Calculated properties

DFT-LDA predicts that omega-phase Zr has a density of states within about 0.2 eV of the Fermi level of 0.971 states/eV per atom, a mean Fermi velocity of 3.445 10⁵ m/s, a shear modulus (Hill average) of 43.34 GPa, a Young's modulus (Hill average) of 114.7 GPa, an elastic constant C11 of 181.8 GPa and an elastic constant C12 of 86.51 GPa. Measurements on it find a shear modulus of 45.1 GPa (ultrasonic interferometry at 6.9-10.9 GPa) and a Young's modulus of 118.3 GPa (ultrasonic velocities).
DFT-LDA gives B2 FeRh (space group Pm-3m) a density of states within about 0.2 eV of the Fermi level of 0.950 states/eV per atom, a mean Fermi velocity of 3.138 10⁵ m/s, a spin polarisation near the Fermi level of -77.37 % and a largest spin moment on one atom of 3.176 μB. In the lab, it shows an ordered moment of 3.1 μB (ordered, for Fe, ferromagnetic phase, approximate).
GGA-PBEsol gives ordered W0.5Mo0.5 (space group No. 123) a density of states within about 0.2 eV of the Fermi level of 0.547 states/eV per atom.
GGA-PBE gives CoNi2Si6 (space group No. 164) ((0001) biaxial strain, ε = +0.5%) a density of states within about 0.2 eV of the Fermi level of 0.204 states/eV per atom, an energy relative to the unstrained cell of 0.678 meV/atom and a mean in-plane stress, positive in tension of 1.690 GPa.